Calculated properties

Q: What does GGA-PBEsol give for intermetallic WV2Re2Al in Imm2, no. 44 (1 + 1 superlattice)?
A: The formation energy is -0.1 eV per atom.

Q: What does GGA-PBEsol give for intermetallic Pd4AgAuSn2 in P4/mmm, no. 123 (1 + 1 superlattice)?
A: The density of states within about 0.4 eV of the Fermi level is 0.386 states/eV per atom.

Task: estimate the N12-SX result for AlB2-type MgB2.
Answer: calculated band gap 0.0 eV
In experiments on MgB2 (P6/mmm), the band gap is 0 eV (a metal, no gap).

Task: estimate the GGA-PBEsol result for the lutetium scandium selenide LuScSe4 in P4mm, no. 99 (1 + 1 superlattice).
Answer: formation energy -1.4 eV per atom

Task: estimate the r²SCAN result for intermetallic Ba2Co3Rh3Pb4 in P6/mmm, no. 191 (2 + 2 superlattice).
Answer: density of states within about 0.4 eV of the Fermi level 0.565 states/eV per atom, spin polarisation near the Fermi level -28.42 % and largest spin moment on one atom 1.467 μB

Task: estimate the SevenNet-l3i5 (machine-learned potential) result for intermetallic Nb4FeCu in P4/mbm, no. 127 (2 + 2 superlattice).
Answer: bulk modulus 188 GPa

Task: estimate the HSE06 result for intermetallic CoCu2 in Cmcm, no. 63.
Answer: net magnetic moment 0.7 μB per atom

Q: What does HSE06+D3 give for AuPO2 in Pm, no. 6?
A: The mean distance from Au to its 2 nearest neighbours is 2.158 Å.

Task: estimate the PET-OMat-S (machine-learned potential) result for BaCo3Pb2 in P6/mmm.
Answer: elastic constant C44 43.96 GPa, highest zone-centre vibration of the computed cell 215.1 cm⁻¹, Poisson's ratio (Hill average) 0.238, longitudinal speed of sound in a polycrystal 3.371 km/s, transverse speed of sound in a polycrystal 1.976 km/s and elastic Debye temperature 236.2 K

Task: estimate the PET-OMAD-S (machine-learned potential) result for intermetallic Ca2Pt2Al in Immm, no. 71.
Answer: formation energy -1.0 eV per atom

Q: What does MACE-MPA-0 (machine-learned potential) give for CrFe2Ru in I-4m2?
A: The volume is 12 Å³ per atom.

Q: What does GGA-PBEsol give for CsRbCu2SSe in Amm2 (1 + 1 superlattice)?
A: The formation energy is -0.7 eV per atom.

Q: What does HSE06 give for Ti2PdIrSiGe in P2_1, no. 4 (2 + 2 superlattice)?
A: The density of states within about 0.4 eV of the Fermi level is 0.404 states/eV per atom.

Task: estimate the MACE-MPA-0 (machine-learned potential) result for La4PTeSe2 in P2/m.
Answer: bulk modulus 63 GPa

Task: estimate the r²SCAN result for Ta3Ti3Ge2 in R32 (1 + 1 superlattice).
Answer: density 10.47 g/cm³, mean distance to the nearest neighbour 2.616 Å, lattice constant a 7.203 Å, lattice constant c 8.810 Å, mean distance from Ti to its 14 nearest neighbours 2.962 Å and mean distance from Ta to its 14 nearest neighbours 2.955 Å

Task: estimate the rev-vdW-DF2 result for the indium aluminum gallium selenide In2AlGaSe6 in R3m, no. 160 (2 + 2 superlattice).
Answer: volume 26 Å³ per atom